Simulation summary

Mg-Pt-Ni-In compound MgPtNiIn (F-43m, no. 216), -1% [111] uniaxial strain
functional: PET-OMAD-S (machine-learned potential)
volume per atom: 15.3 Å^3/atom

AgInTe2 (silver indium telluride) (P3m1, no. 156)
functional: WC
volume per atom: 33.0 Å^3/atom
experiment: AgInTe2 (I-42d): volume 33.02 Å³/atom (diffraction)

PtAgCuAl5 (P3m1)
functional: OFR2
volume per atom: 15.6 Å^3/atom

chalcopyrite CdGeAs2 (I-42d)
functional: HSE12
volume per atom: 25.0 Å^3/atom